CaMg7Ge4 (P-43m) (on the lattice of CaMg7Si4) was studied in DFT-PBE (remark: without LO-TO splitting), where its top zone-centre optical mode equals 312 cm⁻¹. Within DFT-PBE, orthorhombic Li2AgSb (lithium silver antimonide) (No. 63) (biaxially strained by +0.8% in the (001) plane) (remark: without LO-TO splitting) is found to have a top zone-centre optical mode of 344 cm⁻¹. A sheet of Sn2PtS4Se2 (+0.8% biaxial strain in its plane) was studied in DFT-PBE (remark: without LO-TO splitting), where its top zone-centre optical mode equals 310 cm⁻¹. Within MACE-MPA-0 (machine-learned potential), half-Heusler NbFeSb (remark: without LO-TO splitting) is found to have a top zone-centre optical mode of 215 cm⁻¹. Within DFT-PBEsol, rock-salt InN (Fm-3m) (remark: without LO-TO splitting) is found to have a top zone-centre optical mode of 274 cm⁻¹. In the lab, InN (F-43m) shows a highest zone-centre phonon of 457 cm⁻¹ (film, Raman scattering). Within PET-OMat-S (machine-learned potential), CrW2CN2 (Amm2) (remark: without LO-TO splitting) is found to have a top zone-centre optical mode of 678 cm⁻¹. Within PET-OMat-S (machine-learned potential), trigonal Ca2 Nb1 Sb1 Te6 (No. 164) (remark: without LO-TO splitting) is found to have a top zone-centre optical mode of 168 cm⁻¹. Within SevenNet-l3i5+D3(BJ) (machine-learned potential), Mg2TiGeO6 (R3) (remark: without LO-TO splitting) is found to have a top zone-centre optical mode of 693 cm⁻¹.